Simulation summary

| Formula | Space group | System | experiment | Method | Remark | Result |
|---|---|---|---|---|---|---|
| Ti7NiSi8 | Cm | neutral Ti vacancy (site 4 of 5), 32-atom cell, from the pure elements | - | DFT-PBEsol | doubtful: it includes the strain energy of another functional's geometry | ΔEf 3.39 eV |
| (110) zinc-blende indium monophosphide surface | F-43m | 12.5-Å-thick slab | bulk InP (sphalerite, F-43m): band gap = 1.35 eV (at Γ) | AM05 | doubtful: the run may have ended in a false, metastable or unconverged electronic or spin state | theoretical band gap 0.00 eV |
| BiSbTe3 | R3m | sheet, 2 layers | - | PET-MAD-S 1.6+D3(BJ) (machine-learned potential) | - | energy of cleavage 0.35 J/m² |
| Sb2SeTe2 | R3m | - | Sb2SeTe2 (R-3m): volume = 30.32 Å³/atom (302 K, diffraction) | PBE+D3(BJ) | - | atomic volume 29.5 Å^3/atom |
| ordered Hf0.5Zr0.5O2 | I4_1/a | - | - | vdW-DF-C09 | doubtful: it includes the strain energy of another functional's geometry | E_form -3.75 eV atom⁻¹ |
| CdGeN2 | - | (11-20) film, about 8 Å thick (on the ordered crystal's own axes), with Hg for the outermost Cd | - | HSEsol | - | electron affinity 5.10 eV |
| ZrTi2N3 | P-3m1 | Nb substituting for Zr, 1 in 4 | - | DFT-PBEsol | - | lattice parameter a 3.048 Å; unit cell dimension c 7.485 Å; average distance from the dopant site to its 6 nearest neighbors 2.217 Å; volume change per atom -1.079 % |
| ordered ZnS0.5Se0.5 | P-4m2 | S_Se^0, 32-atom supercell, referenced to the pure elements | - | DFT-PBEsol | - | ΔEf -0.31 eV |
| (010) Ga2AlSbAs2 surface | Imm2 | 8.3-Å-thick slab | - | DFT-HSE06 | - | E_vac − E_VBM 5.20 eV |
| CsCNO | Pnma | - | - | DFT-PBEsol | - | E_form -0.99 eV atom⁻¹ |
| Ge3CSi6 | Cm | - | - | SevenNet-0 (machine-learned potential) | - | E_form 0.18 eV atom⁻¹ |
| CuAu-ordered In0.5Al0.5As | P-4m2 | v_As^0, referenced to the elemental phases, 32 atoms per supercell, biaxial ε∥ = +2% in (001) | - | SevenNet-l3i5+D3(BJ) (machine-learned potential) | - | ΔEf 2.61 eV |
| HfZr2N3 | I4/mmm | v_Zr^0, 30-atom supercell | - | DFT-r2SCAN | - | DOS within ~0.4 eV of EF 0.235 states/eV per atom |
| TaNbN | P31m | O_N (site 2 of 2), substituted fraction x = 1/9 | - | SevenNet-l3i5 (machine-learned potential) | - | energy of substitution 0.01 eV |
| TlAlBr4 | C2/m | nanosheet, 2L | - | PBE0@PBE | - | theoretical band gap 4.15 eV |
| (11-20) wurtzite indium mononitride surface | - | 5.3-Å-thick slab | - | PBE+D4 | doubtful: it includes the strain energy of another functional's geometry | surface energy 1.68 J/m² |
| Pt2Si | I4/mmm | Ga substituting for Si, 1 in 8 | - | DFT-PBE | doubtful: the cells may differ in a second way, such as a distortion that only some of them made, so their differences needn't come from the stated change | DOS within ~0.4 eV of EF 0.346 states/eV per atom |
| ordered GeSn0.5Si1.5N4 | Pm | - | - | DFT-PBEsol | - | effective mass of electrons 0.37 m0 |
| ordered Hf0.5Zr0.25Ti0.25N | Cmmm | O_N (next to 4 Hf, 1 Ti and 1 Zr), 25% O-doped | - | DFT-PBE | - | DOS within ~0.4 eV of EF 0.386 states/eV per atom |
| (001) orthorhombic palladium monosilicide surface | - | 9.1-Å-thick slab | - | DFT-PBEsol | - | surface energy 1.81 J/m² |
| SnGeS4 | P2/m | sheet, 2 layers | - | HSE06@PBE | - | theoretical band gap 1.61 eV |
| (100) ZrPtSi2 surface | Pmn2_1 | 4.1-Å-thick slab | - | PW91 | doubtful: it includes the strain energy of another functional's geometry | surface energy 1.30 J/m² |
| antifluorite dilithium sulfide | Fm-3m | Zn_Li, substituted fraction x = 1/32 | - | DFT-r2SCAN | - | lattice parameter a 5.719 Å; average distance from the dopant site to its 4 nearest neighbors 2.604 Å; volume change per atom 1.514 % |
| D023 hafnium trialuminide | - | Mo_Hf, substituted fraction x = 1/10 | - | DFT-PBE | - | DOS within ~0.4 eV of EF 0.313 states/eV per atom |